Computed values

tetragonal CuAgIn5 in I4mm, no. 107 | HSE06 | energy of formation 0.02 eV/atom
monoclinic Cd2PbSeTe2 in Cm, no. 8 | r²SCAN | mean electron mass 0.36 m_e
rhombohedral Al3Ga2N3P2 in R3m, no. 160 | SCAN (remark: doubtful: it includes the strain energy of another functional's geometry) | energy of formation -0.70 eV/atom
cubic BiFePb2O6 in Fm-3m, no. 225 | LDA+U | largest spin moment on one atom 4.131 μB
La2ScInN in P4/mmm | WC | density of states within about 0.2 eV of the Fermi level 0.737 states/eV per atom
Al2Si2TeSe in P2/m | rev-vdW-DF2 | calculated band gap 0.98 eV
rhombohedral HfSeI2 in R3m, no. 160 | GLLB-SC | hole mass (harmonic mean over directions) 2.260 m_e
tetragonal Cs2GeCl5Br in I4mm, no. 107, uniaxial strain ε = +3% along [001] | PBEsol | mean electron mass 0.57 m_e
orthorhombic MoReTaZrS8 in Pmm2, no. 25 | r²SCAN+D3(BJ) | density 5.873 g/cm³ | mean distance to the nearest neighbour 2.422 Å | lattice constant a 3.276 Å | lattice constant b 12.22 Å | lattice constant c 5.727 Å | mean distance from the Re site to its 6 nearest neighbours 2.396 Å
Fe2CrCSn in P4/mmm | PBEsol | volume 11.4 Å³/atom
cubic MoMnBa2O6 in Fm-3m, no. 225, P = 10 GPa | HSE06 | largest spin moment on one atom 4.482 μB; vs expt.: MoMnBa2O6 (Fm-3m): ordered moment 3.87 μB (for Mn, in a non-collinear model, at 1.5 K, by neutron diffraction, on a powder)
cubic Cu3SrGe4O12 in Im-3, no. 204, in the unit cell of SrCu3Sn4O12 | HSE06 | net moment 0.15 μB/atom
orthorhombic Li2SiS2Se in Imm2, no. 44 | HSE06 | calculated band gap 3.04 eV
hexagonal Hf3Zr3GeSi2 in P-62m, no. 189 | optB86b-vdW | density of states within about 0.2 eV of the Fermi level 0.595 states/eV per atom
orthorhombic PbIn3Ru2 in Pmmm, no. 47 | OFR2 (remark: doubtful: it includes the strain energy of another functional's geometry) | energy relative to the Fmmm order 1.044 meV/atom
monoclinic C10H10F6IN2P in C2/m, no. 12, -1.5% (100) biaxial strain, out-of-plane dimension fixed | HSE06+D3(BJ) (remark: doubtful) | mean electron mass 2.17 m_e